SiGe (space group No. 164)
functional: GFN1-xTB (tight binding)
V/N: 23.2 Å³ per atom

wurtzite CdTe (space group P63mc)
functional: DFT (PBEsol)
V/N: 34.2 Å³ per atom
experimental value: CdTe (F-43m): volume = 34.01 Å³/atom (diffraction)

VO2 (space group No. 139)
functional: SevenNet-l3i5 (machine-learned potential)
V/N: 11.8 Å³ per atom
experimental value: VO2 (P21/c): volume = 9.84 Å³/atom (diffraction)

rock-salt LaSb (space group Fm-3m), +1% biaxial strain in the (001) plane
functional: DFT (PBE)
V/N: 35.7 Å³ per atom
experimental value: unstrained LaSb (Fm-3m): volume = 34.17 Å³/atom (diffraction)

ZrTaCoSi2 (space group No. 119)
functional: DFT (PBE)
V/N: 16.0 Å³ per atom

In (space group Im-3m)
functional: DFT (PBEsol)
V/N: 25.4 Å³ per atom
experimental value: In (I4/mmm): volume = 26.14 Å³/atom (diffraction)

CaCd2AsBi (space group No. 156)
functional: DFT (PBEsol)
V/N: 26.5 Å³ per atom

In2GaAlN4 (space group Cm)
functional: PET-OMat-S (machine-learned potential)
V/N: 13.4 Å³ per atom

SnWO5 (space group I4mm)
functional: WC
V/N: 18.9 Å³ per atom

NaNbN2 (space group No. 166)
functional: PET-OMat-S (machine-learned potential)
V/N: 12.3 Å³ per atom

Cd3SSe2 (space group No. 8)
functional: MACE-MPA-0 (machine-learned potential)
V/N: 28.9 Å³ per atom

B3 AgCl
functional: rev-vdW-DF2
V/N: 27.0 Å³ per atom
experimental value: AgCl (Fm-3m): volume = 21.33 Å³/atom (diffraction)

MnFe2 (space group No. 12), -0.8% (010) biaxial strain
functional: DFT (PBEsol)
V/N: 10.3 Å³ per atom

RuNiAg2 (space group R3m)
functional: MACE-MPA-0 (machine-learned potential)
V/N: 15.1 Å³ per atom

MgLuIn3Tl3 (space group P-4m2)
functional: DFT (PBE)
V/N: 26.4 Å³ per atom

Cd4S3Se (space group No. 6)
functional: DFT (PBEsol)
V/N: 25.4 Å³ per atom

PbGeP2 (space group No. 160)
functional: MACE-MPA-0+D3(BJ) (machine-learned potential)
V/N: 26.1 Å³ per atom

coesite (SiO2), +2.25% (001) biaxial strain
functional: DFT (r2SCAN)
V/N: 11.8 Å³ per atom
experimental value: unstrained SiO2 (C2/c): volume = 11.38 Å³/atom (diffraction)

NaV2O5 (space group Pmn21)
functional: PBE+U
V/N: 13.4 Å³ per atom
experimental value: volume = 12.25 Å³/atom (diffraction)

BeF2 (space group Fm-3m)
functional: DFT (PBEsol)
V/N: 7.7 Å³ per atom
experimental value: BeF2 (P6222): volume = 12.43 Å³/atom (diffraction)

Zr2Ti3N5 (space group No. 12)
functional: PET-OMAD-S (machine-learned potential)
V/N: 10.3 Å³ per atom

ZrTi3Si2Ge2 (space group No. 6), under 4 GPa pressure
functional: DFT (PBE)
V/N: 15.9 Å³ per atom

Ga3PAs2 (space group No. 44)
functional: PET-OMAD-S (machine-learned potential)
V/N: 21.8 Å³ per atom

beta-BeO
functional: DFT (PBEsol)
V/N: 7.1 Å³ per atom
experimental value: volume = 6.97 Å³/atom (diffraction)

RbAgO (space group No. 129)
functional: DFT (PBEsol)
V/N: 24.9 Å³ per atom
experimental value: RbAgO (I-4m2): volume = 24.55 Å³/atom (diffraction)

AlPO4 (space group P21), +3% biaxial strain in the (010) plane
functional: DFT-LDA
V/N: 14.2 Å³ per atom
experimental value: unstrained AlPO4 (P3121): volume = 12.86 Å³/atom (diffraction)

cubic AlP
functional: DFT (PBEsol)
V/N: 20.4 Å³ per atom

Cd2SSe (space group No. 187), +1.2% (0001) biaxial strain
functional: SevenNet-0 (machine-learned potential)
V/N: 22.9 Å³ per atom

SnSi7C8 (space group No. 160), -1% (0001) biaxial strain
functional: PET-OMat-S+D3(BJ) (machine-learned potential)
V/N: 10.7 Å³ per atom

Pb2HfNbO6 (space group No. 123)
functional: MACE-MPA-0 (machine-learned potential)
V/N: 14.1 Å³ per atom

TiIrSi2 (space group No. 26)
functional: DFT (PBEsol)
V/N: 13.9 Å³ per atom

Sc3GaAlN5 (space group No. 107), +1.5% (001) biaxial strain
functional: DFT (r2SCAN)
V/N: 10.8 Å³ per atom